Formula, Space group, System, expt., Method, Result
Re1 S4 V1, #8, at 4 GPa, -, MVS, density of states within about 0.2 eV of the Fermi level 0.342 states/eV per atom
Heusler MnPd2In, -, "under biaxial strain of +3% in the (001) plane, other dimensions fixed", -, PBEsol+DMFT, largest lasting moment of a d shell in the paramagnet 4.043 μB; largest instantaneous moment of a d shell 4.117 μB
Al1 Au1 Ni1 Pd3, #187, -, -, optPBE-vdW, density of states within about 0.2 eV of the Fermi level 0.497 states/eV per atom
C24H15BiF6O8S8, #2, -, -, HISS+SOC, theoretical smallest direct gap 0.810 eV
Al4 Ta3, #139, -, -, DFT (PBEsol), volume 16.7 Å³/atom
In2 Rh1 V5, #115, -, -, r2SCAN meta-GGA, formation energy -0.06 eV/atom
Fe1 Ni1, #131, initial structure: P42/mmc, "Fe1 Ni1 (alloy, Fm-3m): ordered moment 2.6 μB (for Fe, neutron diffuse scattering)", HSE06 hybrid DFT, density of states within about 0.2 eV of the Fermi level 0.320 states/eV per atom; spin polarisation near the Fermi level -44.70 %; largest spin moment on one atom 3.289 μB
Ni1 S3 Y1, #62, -, -, DFT (PBEsol), longest distance from Ni to its first shell of neighbours 2.322 Å
Mo1 Re1 Te4, -, isolated sheet, -, WC, density of states within about 0.2 eV of the Fermi level 0.367 states/eV per atom
CuSb, P21/m, at 8 GPa, -, DFT (PBEsol), density of states within about 0.2 eV of the Fermi level 0.378 states/eV per atom; mean Fermi velocity 10.16 10⁵ m/s
ordered Mg0.5Cd0.25Zn0.25Te, #121, +2% biaxial strain parallel to (001), -, r2SCAN meta-GGA, "hole mass (harmonic mean over directions) 0.384 m_e; energy relative to the unstrained cell 3.372 meV/atom; mean in-plane stress, positive in tension 0.828 GPa"
ordered W0.5Mo0.5S2, #38, -, -, DFT-LDA, formation energy -1.15 eV/atom